First-principles data

| crystal | symmetry | case | theory | remark | result | experiment |
|---|---|---|---|---|---|---|
| orthorhombic GeS | - | - | rev-vdW-DF2 | - | lattice parameter a 10.60 angstrom; lattice constant b 3.678 angstrom; c 4.303 angstrom | a = 10.47, b = 3.641, c = 4.297 Å (diffraction, on the paper's own axes) |
| monoclinic As2Se3 | C2/m | - | PBE+D3(BJ) | - | mean layer spacing 6.566 angstrom | - |
| monoclinic WGeSi | C2/m | Al_Si center, 1 of 12 replaced | PBEsol | - | density of states within about 0.4 eV of the Fermi energy 0.202 states/eV per atom | - |
| monoclinic PtNi3(001) surface | C2/m | 8.5-Å-thick slab | r²SCAN | - | WF 4.94 eV | - |
| monoclinic Ga3Sc2AlP3N3 | Cm | - | r2SCAN+rVV10 | doubtful: it includes the strain energy of another functional's geometry | energy relative to the composition-weighted average of Ga3Sc2AlN6 and Ga3Sc2AlP6 in their P31m forms -30.05 meV/atom | - |
| monoclinic TiSnS4 | P2/m | nanosheet, thickness of 3 layers | PBE+D3(BJ) | - | average distance from each atom to its closest neighbor 2.465 angstrom; vertical height h between the lowest and highest atoms 14.21 angstrom; mean layer spacing 5.643 angstrom | - |
| monoclinic Sc3InGa2N6 | P2/m | - | r²SCAN | doubtful: it includes the strain energy of another functional's geometry | energy relative to the composition-weighted average of ScInN2 and ScGaN2 in their P2/m forms 32.59 meV/atom | - |
| fluorite-type CoSi2 | Fm-3m | (110) surface, 5.6 Å film | PBEsol | - | density of states within about 0.2 eV of the Fermi energy 0.490 states/eV per atom | - |
| wurtzite CdTe(10-10) surface | P6_3mc | 4.0-Å-thick slab | HSE06 | - | calculated Eg (direct) 2.484 eV | CdTe (P63mc): band gap = 1.47 eV (film, UV-Vis absorption) |
| monoclinic MgZnW2O8 | P2 | P_O center (site 4 of 4), 1 of 16 replaced | PBE | doubtful | largest atomic spin magnetic moment 0.250 Bohr magnetons | - |
| monoclinic TaNb2VO10 | Pm | N_O center (site 3 of 10), with 5% nitrogen | LDA | doubtful: the moment doesn't fit the electron count, so bands are partly filled on this k-mesh | calculated largest eigenvalue gap in the neighborhood of the Fermi level 1.107 eV; calculated gap between the highest occupied and lowest unoccupied levels 0.000 eV | - |
| pyrite-type PdSe2(001) surface | - | 6.2-Å-thick slab | MACE-MPA-0 (machine-learned potential) | - | surface formation energy 0.17 J m⁻² | - |
| zinc-blende SiGe | F-43m | (110) surface, 3.9 Å film, hydrogen-capped | HSEsol | - | calculated band gap Eg 2.85 eV | Si0.5Ge0.5 (alloy, amorphous): optical gap = 1.45 eV (film, hydrogenated a-Si,Ge:H, about 50 at.% Ge, glow discharge, Tauc plot) |
| demicheleite-(Cl) (BiSCl) | - | - | LAK | doubtful: it includes the strain energy of another functional's geometry | formation enthalpy -0.82 eV per atom | formation enthalpy = -207.5 kJ/mol (powder, 298 K, decomposition pressure measurements) |
| α-MoSi2(001) surface | I4/mmm | 3.9-Å-thick slab | PBE | doubtful: it includes the strain energy of another functional's geometry | surface formation energy 2.31 J m⁻² | - |
| orthorhombic FeNiB2(010) surface | Pmn2_1 | 5.1-Å-thick slab | r²SCAN | doubtful: it includes the strain energy of another functional's geometry | surface formation energy 2.59 J m⁻² | - |
| Cu2ZnPbS4 | I-4 | (100) surface, 11.1 Å film | revPBE+D3(BJ) | doubtful: it includes the strain energy of another functional's geometry | surface formation energy 0.93 J m⁻² | - |
| Al4Hf2C5 | R-3m | N substituting for C (next to 6 Hf), 6.67% N | PBEsol | - | lattice parameter a 3.302 angstrom; c 40.65 angstrom; average distance from the impurity site to the 6 nearest atoms 2.322 angstrom; per-atom volume change ΔV/V0 -0.528 % | - |
| monoclinic ZrPt3Si4 | Pm | neutral V_Zr center, 32 atoms/cell | r²SCAN | - | density of states within about 0.4 eV of the Fermi energy 0.390 states/eV per atom | - |
| orthorhombic TiVSi4(010) surface | Amm2 | 5.2-Å-thick slab | PBE | - | density of states within about 0.2 eV of the Fermi energy 0.768 states/eV per atom | - |
| PbAl2O4 | Ama2 | Si substituting for Al, 1 in 12 | PBEsol | - | lattice parameter a 8.503 angstrom; lattice constant b 9.185 angstrom; c 5.055 angstrom; average distance from the impurity site to the 4 nearest atoms 1.637 angstrom; per-atom volume change ΔV/V0 -0.584 % | - |
| Al(001) surface | - | 10.1-Å-thick slab | MEAM (force field) | - | surface formation energy 0.85 J m⁻² | Al (Fm-3m): mean surface energy = 1.14 J/m² (at 23-32% of melting temperature, possibly oxidized surface, void annealing) |
| Ca2N | R-3m | - | r2SCAN+D4 | - | density of states within about 0.2 eV of the Fermi energy 0.270 states/eV per atom; average Fermi velocity 5.139 10⁵ m/s | - |
| orthorhombic V3B4(100) surface | Immm | 5.9-Å-thick slab | LDA | doubtful: it includes the strain energy of another functional's geometry | surface formation energy 4.46 J m⁻² | - |
| tetragonal ZrTiO4(100) surface | I-4m2 | 7.8-Å-thick slab | BLYP | - | CBM depth below vacuum 3.62 eV | - |
| rhombohedral BaSrPI | R3m | - | LDA | doubtful: it includes the strain energy of another functional's geometry | formation enthalpy -1.60 eV per atom | - |
| orthorhombic ZrTiSi2(100) surface | Pmn2_1 | 7.5-Å-thick slab | PBE | - | WF 3.72 eV | - |
| hexagonal Na(0001) surface | P6_3/mmc | 6.2-Å-thick slab | r2SCAN+D3(BJ) | - | WF 3.01 eV | Na (phase not stated): work function = 2.75 eV (polycrystal or average over low-index faces) |
| orthorhombic Na3Sb | Cmcm | Bi_Sb center, -1.2% biaxial strain in the (11-20) plane, 1/8 doping | PET-OMat-S+D3(BJ) (machine-learned potential) | - | substitution energy E_sub 0.28 eV | - |
| monoclinic CoNiI4 | C2/m | - | rev-vdW-DF2 | - | lattice parameter a 13.00 angstrom; lattice constant b 3.877 angstrom; c 6.695 angstrom; density ρ 6.251 g/cm³; average distance from each atom to its closest neighbor 2.660 angstrom; conventional unit cell angle β 100.1 deg | - |
| trigonal Al4Se3S | P3m1 | Cd_Al center (site 3 of 4), 1 of 16 replaced | optB88-vdW | doubtful: the moment doesn't fit the electron count, so bands are partly filled on this k-mesh | total spin magnetic moment of the cell 0.845 Bohr magnetons; largest atomic spin magnetic moment 0.055 Bohr magnetons | - |
| TiNiGe2 | Pmn21 | - | SevenNet-0 (machine-learned potential) | doubtful: it relaxed to a cell whose proportions differ from the given one's by over 8% | formation enthalpy -0.45 eV per atom | - |